DFT results

| Compound | Symmetry | System | observed | Method | Remark | Formation energy per atom [eV/atom] |
|---|---|---|---|---|---|---|
| Cu2 Ni1 | Immm, No. 71 | - | - | r²SCAN | - | 0.0 |
| CuPt-ordered InGaP2 | R3m | - | - | PBE | doubtful: it includes the strain energy of another functional's geometry | -0.3 |
| Ge1 Ni1 Pd1 Si1 | P2_1, No. 4 | - | - | r2SCAN+rVV10 | doubtful: it includes the strain energy of another functional's geometry | -0.3 |
| Cd2SbPS6 | Cm | sheet, 1 layer | - | PBE+D3 | - | -0.3 |
| ordered Na0.25Li0.75H | Pm-3m, No. 221 | - | - | PET-OMAD-S (machine-learned potential) | - | -0.3 |
| Mo1 Re1 Se4 | Cm, No. 8 | isolated sheet, 1 layer | - | PBEsol | doubtful: it includes the strain energy of another functional's geometry | -0.4 |
| ordered Sb2Se1.5Te1.5 | C2/m, No. 12 | - | - | SCAN | doubtful: it includes the strain energy of another functional's geometry | -0.2 |
| Cd2 Mg1 O6 Zn3 | R3, No. 146 | - | - | SevenNet-0 (machine-learned potential) | - | -1.5 |
| ordered W0.5Mo0.5SeTe | Pm, No. 6 | - | - | LDA | doubtful: it includes the strain energy of another functional's geometry | -0.4 |
| ScNbInC | P63mc | - | - | SevenNet-0 (machine-learned potential) | - | -0.6 |
| Ge3Sb6Se2STe9 | - | sheet | - | PBE | doubtful: it includes the strain energy of another functional's geometry | -0.1 |
| Si1 Ti1 | Cmmm, No. 65 | - | Si1 Ti1 (Pnma): formation enthalpy -39.2 kcal/mol (298 K) | LDA | - | -0.6 |
| Bi1 Fe4 Sb3 Ta4 | P-43m, No. 215 | - | - | LDA | doubtful: it includes the strain energy of another functional's geometry | -0.3 |
| ordered Cd0.5Zn0.5Se | P3m1, No. 156 | - | - | MACE-MPA-0 (machine-learned potential) | - | -0.7 |
| Bi2 Se1 Te2 | R-3m, No. 166 | - | formation enthalpy -112 kJ/mol | SevenNet-l3i5+D3(BJ) (machine-learned potential) | - | -0.3 |
| ilmenite-type MgSnO3 | R-3 | - | - | PBEsol | - | -2.1 |
| Ag2 Al1 Mg1 | Fm-3m, No. 225 | - | - | PET-MAD-S 1.6 (machine-learned potential) | - | -0.2 |
| Si6 Ti6 V3 W1 | P312, No. 149 | - | - | PET-MAD-S 1.6 (machine-learned potential) | - | -0.8 |
| Al1 As3 Ga6 In5 Sb9 | Cm, No. 8 | - | - | PET-OMat-S (machine-learned potential) | - | -0.2 |
| rhombohedral Bi2Te3 | - | - | formation enthalpy -79.1 kJ/mol (at 298 K, by electromotive force measurements) | r2SCAN+D4 | - | -0.3 |
| ordered Sr0.5Ca0.5Cd2Sb2 | C2/m, No. 12 | - | - | MACE-MPA-0 (machine-learned potential) | - | -0.5 |
| MgCdZn2O4 | Amm2 | - | - | LDA | doubtful: it includes the strain energy of another functional's geometry | -1.8 |
| NbC | F-43m | - | NbC (Fm-3m): formation enthalpy -33.2 kcal/mol (298 K) | PET-MAD-S 1.6 (machine-learned potential) | - | -0.1 |
| C6 Mo1 Nb1 Ta4 | Cm, No. 8 | - | - | PET-MAD-S 1.6 (machine-learned potential) | - | -0.6 |
| Cu1 S2 Sb1 | Pmn2_1, No. 31 | - | Cu1 S2 Sb1 (Pnma): formation enthalpy -126.9 kJ/mol (powder, 298 K, EMF with a Cu+ solid electrolyte) | PET-MAD-S 1.6 (machine-learned potential) | doubtful: it relaxed to a cell whose proportions differ from the given one's by over 8% | -0.3 |
| SnGeSi2O8 | P1 | - | - | r²SCAN | - | -2.3 |
| ordered Mg0.25Zn0.75SiN2 | P1, No. 1 | - | - | PET-MAD-S 1.6 (machine-learned potential) | - | -1.1 |
| ordered AgAl0.75Ga0.25O2 | R-3m, No. 166 | - | - | LAK | doubtful: it includes the strain energy of another functional's geometry | -2.1 |
| rutile GeO2 | - | - | formation enthalpy -580.1 kJ/mol (298.15 K) | LAK | doubtful: it includes the strain energy of another functional's geometry | -1.9 |
| Sn3GeTe4 | R3m | - | - | vdW-DF | doubtful: it includes the strain energy of another functional's geometry | -0.2 |
| V6Ni16Si7 | Fm-3m | - | - | PBE | - | -0.5 |
| Au1 Cd1 Sb1 | F-43m, No. 216 | - | - | PBE+D3(BJ) | doubtful: it includes the strain energy of another functional's geometry | -0.1 |